Calculated properties

Crystal	Space group	System	lab value	Theory	Remark	Result
W2TiC3	I4/mmm	-	-	DFT (PBEsol)	-	ΔH_f -0.28 eV/atom
Zn3MgSe2Te2	#156	-	-	DFT (PBEsol)	-	conduction-band effective mass 0.10 m₀
Cd4Mg2TeSSe4	#12	(001) biaxial strain, ε = -2.25%	-	N12	-	average volume per atom 21.6 Å³/atom
GaAl2N3	Immm	+0.75% biaxial strain in the (010) plane	GaAl2N3 (alloy, P63mc): band gap 4.87 eV (film, optical transmittance and reflectance)	DFT (PBEsol)	-	computed minimum vertical band gap 2.610 eV
wolframite-type ScTaO4	P2/c	+1.5% biaxial strain in the (010) plane	-	HSE12s	-	computed energy gap 6.03 eV
LiPt2Ru	#123	-	-	HSE06 hybrid DFT	doubtful: it includes the strain energy of another functional's geometry	ΔH_f -0.21 eV/atom
Zn2CuHf	#216	-	-	TM	-	density of electronic states g(E) within roughly 0.2 eV on either side of the Fermi level 0.317 states/eV per atom; Fermi velocity averaged over the Fermi surface 7.322 10⁵ m/s
Cs2TeI4	#139	-	-	r2SCAN+D4	-	directional harmonic mean hole mass ⟨1/m_h*⟩⁻¹ 4.071 m₀
CuBC4N4	#215	(111) biaxial strain, ε = +2.4%	-	r2SCAN meta-GGA	without LO-TO splitting	highest Γ-point phonon frequency 2305 cm⁻¹
Pb5Sn3	R3m	-	-	SevenNet-l3i5 (machine-learned potential)	-	ΔH_f 0.15 eV/atom
Al2Au2MgBa	#164	-	-	MGGAC	-	density of electronic states g(E) within roughly 0.2 eV on either side of the Fermi level 0.399 states/eV per atom
Al3MgO	#221	-	-	MACE-MPA-0 (machine-learned potential)	doubtful: the cell is unstable against strain in DFT	isotropic shear modulus μ (Hill approximation) 12.48 GPa; E_VRH 36.82 GPa; elastic modulus C11 260.1 GPa; elastic modulus C12 231.8 GPa; elastic modulus C44 11.50 GPa; Poisson's ratio (Voigt–Reuss–Hill average) 0.475
PdCo4	#12	-	-	DFT (PBEsol)	-	density of electronic states g(E) within roughly 0.4 eV on either side of the Fermi level 1.049 states/eV per atom; spin polarization near E_F -64.77 %; maximum site-projected spin moment 1.774 μB
SnGe2N4	Imma	-	-	r2SCAN meta-GGA	-	frequency of the lowest Γ-point optical mode (negative values denote imaginary frequencies) 110.0 cm⁻¹; κ_l,avg (300 K) 26.73 W/m-K; average lattice thermal conductivity of the isotopically pure crystal at 300 K 27.87 W/m-K
ZnO	#186	-	ZnO (phase not stated): band gap 3.2 eV (probably optical gap)	evGW0@r2SCAN	-	computed energy gap 2.58 eV
Sn2ScLiO6	#146	-	-	rigid-ion Morse (force field)	-	average volume per atom 11.5 Å³/atom